Simulation summary

Task: estimate the DFT (LDA) result for GeC₄ (space group R3m, rhombohedral) (remark: doubtful: it includes the strain energy of another functional's geometry).
Answer: formation enthalpy 0.79 eV atom⁻¹

Task: estimate the GLLB-SC result for GaAlP2 (space group R3m) (+3% uniaxial strain along [1-100]) (remark: doubtful).
Answer: average electron effective mass 0.32 m₀

Q: What does PBE+D3(BJ) give for indium(III) telluride (space group Imm2, orthorhombic)?
A: The a-axis lattice constant is 4.370 angstrom, the unit-cell edge length b is 13.10 angstrom, the unit-cell parameter c is 6.160 angstrom, the density is 5.768 g/cm3, the mean NN distance is 2.788 angstrom and the shortest interatomic distance involving In is 2.754 angstrom.
Experiment gives In2Te3 (F-43m) a density of 5.75 g/cm³.

Task: estimate the TPSS result for ScBiO₃ (space group R32, rhombohedral).
Answer: calculated Eg (direct) 2.340 eV

Q: What does revPBE give for CuZnO₂ (space group R3m, rhombohedral)?
A: The DOS near EF (about ±0.4 eV) is 0.698 states/eV per atom and the ΔE relative to the P-4m2 configuration is -15.27 meV per atom.

Q: What does SevenNet-l3i5 (machine-learned potential) give for AuCuSnBi (space group P3m1) (remark: without LO-TO splitting)?
A: The top zone-centre optical mode is 151 cm^-1.

Task: estimate the DFT-PBEsol result for MoGeSi (space group Pnma, orthorhombic) ((001)-plane biaxial strain: +2.4%, cell clamped out of plane).
Answer: calculated band gap 0.00 eV

Q: What does PET-OMat-S (machine-learned potential) give for BaAg₂SnSe₄ (space group I222, orthorhombic)?
A: The mean atomic volume is 29.5 Å³/atom.
When BaAg2SnSe4 (I222) is measured, the volume is 27.81 Å³/atom (298 K, diffraction).

Task: estimate the DFT-PBEsol result for Au2HgSiTe4 (space group I-42m) (remark: without LO-TO splitting).
Answer: top zone-centre optical mode 322 cm^-1

Task: estimate the HSE06@PBE result for Li₂PbHfSe₄ (space group Pmm2, orthorhombic).
Answer: calculated band gap 1.12 eV

Q: What does rVV10 give for Ge₂Al₂Te₅ (space group P-3m1, trigonal)?
A: The mean atomic volume is 28.3 Å³/atom.

Task: estimate the DFT-r2SCAN result for NbZrTa₂Si₈ (space group Amm2, orthorhombic).
Answer: formation enthalpy -0.38 eV atom⁻¹

Task: estimate the DFT-PBE result for ordered Hf₀.₅Zr₀.₅O₂ (space group Pc, monoclinic) (P = 12 GPa) (remark: doubtful).
Answer: hole effective mass mh* harmonically averaged over directions 1.691 m₀

Q: What does PBE+rVV10L give for nickel (space group Fd-3m, cubic)?
A: The net magnetization is 0.51 μ_B/atom.
Experiment gives Ni (Fm-3m) a saturation moment per atom of 0.616 μB (near 0 K).

Task: estimate the GFN1-xTB (tight binding) result for MoSSe (space group P-6m2) (-1.6% uniaxial strain along [1-100]) (remark: doubtful: it relaxed to a cell whose proportions differ from the given one's by over 8%).
Answer: lowest optical phonon frequency at Γ (imaginary shown as negative) 18.44 cm^-1

Q: What does DFT-PBE give for PbSnSe₂ (space group R-3m, rhombohedral) (constrained to the PbSnS₂ lattice)?
A: The mean NN distance is 2.947 angstrom and the ⟨d⟩ from the Se site to its 6 NNs is 2.965 angstrom.

Task: estimate the PBE+D3(BJ) result for HgCd7S6Te2 (space group P3m1) (-1% biaxial strain in the (0001) plane).
Answer: strain energy Es 1.494 meV per atom and average in-plane stress (tensile positive) -0.899 GPa

Task: estimate the MACE-MPA-0 (machine-learned potential) result for AlB2P2Sb (space group P3m1) (on the lattice of AlB2P2As).
Answer: elastic stiffness c44 31.35 GPa, isotropic Poisson ratio (VRH) 0.408, speed of sound (longitudinal, polycrystalline) 7.183 km s⁻¹, S-wave velocity of the polycrystalline material 2.826 km s⁻¹ and Debye temperature (elastic) 386.2 K

Q: What does DFT-PBE give for KLaSn₂O₆ (space group Fm-3m, cubic)?
A: The average electron effective mass is 0.19 m₀.

Q: What does DFT-PBEsol give for Sc3RhC4 (space group Immm)?
A: The DOS near EF (about ±0.2 eV) is 0.348 states/eV per atom.

Q: What does SCAN give for PtNi3GeSi3 (space group Pm) (remark: doubtful: it includes the strain energy of another functional's geometry)?
A: The formation enthalpy is -0.54 eV atom⁻¹.

Task: estimate the MACE-MPA-0 (machine-learned potential) result for SiGe (space group Imm2).
Answer: Hill-averaged shear modulus GH 44.07 GPa, VRH Young's modulus 111.5 GPa, isotropic Poisson ratio (VRH) 0.265, calculated Vickers hardness (empirical relation) 6.654 GPa, speed of sound (longitudinal, polycrystalline) 5.979 km s⁻¹ and S-wave velocity of the polycrystalline material 3.383 km s⁻¹

Task: estimate the DFT-PBE result for chromite (FeCr₂O₄) (remark: doubtful: it includes the strain energy of another functional's geometry).
Answer: formation enthalpy -1.71 eV atom⁻¹
As measured, it has a formation enthalpy of -1444.7 kJ/mol (chromite, 298 K).

Task: estimate the PET-MAD-S 1.6 (machine-learned potential) result for W2AlN3 (space group Immm) (at 4 GPa).
Answer: mean atomic volume 9.4 Å³/atom